Computed values

| compound | symmetry | system | theory | remark | electron work function [eV] | observed |
|---|---|---|---|---|---|---|
| ordered Cd0.5Zn0.5(11-20) slab | P-6m2 | slab thickness = 5.8 Å | revPBE | - | 3.40 | - |
| In2Bi(10-10) slab | P63/mmc | slab thickness = 9.5 Å | PBE | - | 3.89 | - |
| LiSc(110) slab | P4/mmm | slab thickness = 12.5 Å | WC | - | 3.17 | - |
| α-Ti(0001) slab | P63/mmc | slab thickness = 7.0 Å | PBEsol | - | 4.55 | work function = 4.45 eV ((0001) face) |
| La3Sc(100) slab | Imm2 | slab thickness = 3.6 Å | PBEsol | - | 2.74 | - |
| tetragonal FeTe | P4/nmm | sheet, 2 layers | rev-vdW-DF2 | - | 4.55 | FeTe (P4/nmm): work function = 4.43 eV (film, 10 layers, (001) face, UPS) |
| W2MoSi6 | C222 | (001) surface, 13.2 Å film | PBEsol | - | 4.33 | - |
| CsY | - | (10-10) slab, thickness ~8 Å, Rb replacing the outermost Cs atoms | LDA | - | 2.50 | - |
| NaGa4 | - | (100) slab, thickness ~8 Å, Si replacing the outermost Ga atoms | r2SCAN | - | 3.39 | - |
| Cu | - | (0001) slab, thickness ~14 Å, Ag replacing the outermost Cu atoms | optB88-vdW | doubtful | 4.90 | - |
| CsK3 | P4/mmm | (110) surface, 15.1 Å film | PBEsol | - | 2.29 | - |
| TiVCo2Si2(010) slab | P21/m | slab thickness = 5.5 Å | WC | - | 4.45 | - |